PBEsol run on AgZn2InSe4 (Pm, #6) finished: ΔE_f = -0.48 eV/atom
r2SCAN+D3(BJ) run on C23H12F3NO6Se4 (P-1, #2) (remark: doubtful) finished: electron band mass = 6.07 m₀
PET-OMat-S (machine-learned potential) run on HfWSi (P-62m, #189) finished: atomic volume = 16.6 Å³/atom
SevenNet-l3i5 (machine-learned potential) run on Tl2LiAlH6 (Fm-3m, #225) finished: Hill shear modulus = 6.11 GPa, Hill Young's modulus E_H = 16.93 GPa, C11 = 26.62 GPa, C12 = 23.32 GPa, C44 = 13.48 GPa, ν_VRH = 0.385
HSE06 run on Au4Ni2Li3 (C2/m) finished: computed bandgap energy = 0.00 eV
PBEsol+D3 run on carbon bisulfide (P4_2/mnm, #136) finished: atomic volume = 24.6 Å³/atom
r2SCAN+D3(BJ) run on ordered MoReS2.5Te1.5 (P3m1, #156) finished: unit cell dimension a = 3.316 Å, unit cell dimension c = 25.65 Å, D_calc = 7.527 g/cm3, nearest-neighbor distance averaged over all atoms = 2.476 Å
r2SCAN run on In3Ga3N3PAs2 (P1, #1), P = 4.5 GPa finished: unit cell dimension a = 6.181 Å, b = 6.312 Å, unit cell dimension c = 6.316 Å, D_calc = 6.038 g/cm3, nearest-neighbor distance averaged over all atoms = 2.142 Å, distance from nitrogen to the closest atom in its first coordination shell = 1.933 Å
HSE06+D3 run on lanthanum oxide bromide (P4/nmm, #129) finished: computed bandgap energy = 5.30 eV [lab value: band gap = 5.35 eV (powder, diffuse reflectance)]
MACE-MPA-0 (machine-learned potential) run on IrCo3 (Imm2), +0.8% biaxial strain in the (001) plane finished: atomic volume = 12.1 Å³/atom
PET-MAD-S 1.6 (machine-learned potential) run on CuAu-type NbIr finished: atomic volume = 16.0 Å³/atom [lab value: volume = 15.65 Å³/atom (diffraction)]
PBEsol run on Ag2HgBr2I2 (P1, #1) finished: computed bandgap energy = 1.07 eV
r2SCAN+D3(BJ) run on ordered GaSe0.5S0.5 (R3m, #160) finished: ΔE_f = -0.74 eV/atom
LDA run on CSi7 (I-42m) (remark: without LO-TO splitting) finished: top zone-centre optical mode = 707 cm⁻¹
rVV10 run on C16H10HgN4O2 (P-1, #2) finished: directionally averaged hole effective mass (harmonic mean) = 1.660 m₀, Hill shear modulus = 7.47 GPa, Hill Young's modulus E_H = 19.77 GPa, ν_VRH = 0.324
BEEF-vdW run on NbCrN (P4/nmm) finished: atomic volume = 11.3 Å³/atom [lab value: volume = 11.36 Å³/atom (diffraction)]